DFT results

Q: What does GW (G0W0@PBEsol) give for CaZnO<sub>2</sub> [R-3m, no. 166]?
A: The calculated lowest direct bandgap is 4.634 eV.

Q: What does HSE06@PBE give for In2AlGaO6 [R3] (+2.25% shear strain between [1-100] and [0001])?
A: The calculated lowest direct bandgap is 3.774 eV.

Task: estimate the GW (G0W0@PBE) result for γ-CuCl (under biaxial strain of +1.5% in the (110) plane).
Answer: calculated lowest direct bandgap 1.270 eV
When unstrained CuCl (F-43m) is measured, the band gap is 3.4 eV.

Task: estimate the GFN1-xTB (tight binding) result for SnSi<sub>11</sub> [Cm, no. 8] (keeping the GeSi<sub>11</sub> lattice).
Answer: calculated lowest direct bandgap 0.589 eV

Task: estimate the HSE06@PBE result for Mg3CdS4 [Pm-3m].
Answer: calculated lowest direct bandgap 2.152 eV

Task: estimate the optB88-vdW result for KScCd<sub>2</sub>F<sub>8</sub> [Cm, no. 8].
Answer: calculated lowest direct bandgap 3.599 eV

Task: estimate the r2SCAN result for In2O3 [P-3m1].
Answer: calculated lowest direct bandgap 1.348 eV
As measured, In2O3 (cubic, Ia-3) has a band gap of 2.8 eV.

Task: estimate the MS2 result for CaBaSn<sub>2</sub>O<sub>6</sub> [P4/mmm, no. 123] (keeping the CaPbSn<sub>2</sub>O<sub>6</sub> lattice).
Answer: calculated lowest direct bandgap 2.808 eV

Task: estimate the HSE06@PBE result for PbHgSe<sub>2</sub> [R3m, no. 160] (keeping the PbHgTe<sub>2</sub> lattice).
Answer: calculated lowest direct bandgap 0.751 eV

Task: estimate the GW (G0W0@PBE) result for LuYO<sub>3</sub> [P3m1, no. 156] (remark: doubtful).
Answer: calculated lowest direct bandgap 4.390 eV

Task: estimate the PW91 result for zinc-blende HfC [F-43m].
Answer: calculated lowest direct bandgap 0.268 eV

Task: estimate the HSE06 result for trigonal Se (under biaxial strain of +0.8% in the (10-10) plane).
Answer: calculated lowest direct bandgap 1.056 eV
As measured, unstrained Se (P3221) has a smallest direct gap of 1.95 eV (at an unstated temperature).

Task: estimate the HSE06 result for an ultrathin sheet of SbAsSe<sub>2</sub>Te.
Answer: calculated lowest direct bandgap 1.103 eV

Task: estimate the revTPSS result for Mg<sub>2</sub>Zn<sub>3</sub>S<sub>3</sub>Se<sub>2</sub> [Cm, no. 8] (keeping the Cd<sub>2</sub>Zn<sub>3</sub>S<sub>3</sub>Se<sub>2</sub> lattice).
Answer: calculated lowest direct bandgap 1.534 eV

Q: What does HSE06@PBE give for Hf2SnSiO8 [Cmm2] (+1.5% biaxial strain in the (010) plane)?
A: The calculated lowest direct bandgap is 4.251 eV.

Q: What does mBJ give for PbZrO<sub>3</sub> [Amm2, no. 38]?
A: The calculated lowest direct bandgap is 3.967 eV.

Task: estimate the LDA result for an ultrathin sheet of Hf<sub>2</sub>SSe<sub>3</sub>.
Answer: calculated lowest direct bandgap 0.451 eV

Q: What does PBE give for Nb2O5 [Pmm2]?
A: The calculated lowest direct bandgap is 2.131 eV.
As measured, Nb2O5 (orthorhombic, Pbam) has a band gap of 3.5 eV.

Q: What does optB88-vdW give for zinc-blende SiGe?
A: The calculated lowest direct bandgap is 1.369 eV.

Task: estimate the HSE06@PBE result for SnSi<sub>3</sub>O<sub>8</sub> [C2, no. 5] (+3% axial strain in the [010] direction).
Answer: calculated lowest direct bandgap 5.446 eV

Task: estimate the PBEsol result for MoSeTe [P-3m1, no. 164] (biaxially strained by -3.6% in the (0001) plane, cell otherwise fixed).
Answer: calculated lowest direct bandgap 1.030 eV

Task: estimate the HSE06@PBE result for Al2GeSiO7 [Cm].
Answer: calculated lowest direct bandgap 5.585 eV

Q: What does PBE0 give for La<sub>3</sub>Ti<sub>2</sub>N<sub>3</sub>O<sub>4</sub> [I-4m2, no. 119] (under biaxial strain of -4.5% in the (001) plane)?
A: The calculated lowest direct bandgap is 3.062 eV.

Q: What does PBE give for Li2NbBiO6 [R-3] (+1.5% uniaxial strain along [0001])?
A: The calculated lowest direct bandgap is 1.795 eV.

Task: estimate the HSE06@PBE result for NaBiF4 [R-3m, no. 166].
Answer: calculated lowest direct bandgap 5.975 eV

Q: What does GW (G0W0@PBE) give for K<sub>2</sub>Te [Fm-3m, no. 225]?
A: The calculated lowest direct bandgap is 3.740 eV.

Task: estimate the GW (G0W0@PBE) result for Ti2SnO6 [C2].
Answer: calculated lowest direct bandgap 5.717 eV

Task: estimate the PBEsol result for ZnCdGaSc<sub>3</sub>O<sub>8</sub> [R3m, no. 160] (keeping the ZnCdGaAl<sub>3</sub>O<sub>8</sub> lattice).
Answer: calculated lowest direct bandgap 3.475 eV

Q: What does HSE06 give for LiAuO [C2/c, no. 15] (pressure: 2.5 GPa)?
A: The calculated lowest direct bandgap is 1.407 eV.

Q: What does PBE0@PBE give for willemite-II Si<sub>3</sub>N<sub>4</sub> [I-43d, no. 220] (pressure: 12 GPa)?
A: The calculated lowest direct bandgap is 6.574 eV.
Experimentally, Si3N4 (cubic spinel, Fd-3m) at ambient pressure has a band gap of 4.8 eV (powder, soft X-ray absorption and emission spectroscopy).

Task: estimate the PBE result for zinc-blende CdSe [F-43m, no. 216] (-0.5% axial strain in the [110] direction).
Answer: calculated lowest direct bandgap 0.451 eV
Measurements on unstrained CdSe (sphalerite, F-43m) find a band gap of 1.7 eV (300 K, direct).

Q: What does r2SCAN give for InI [Cmcm] (at 3 GPa)?
A: The calculated lowest direct bandgap is 1.143 eV.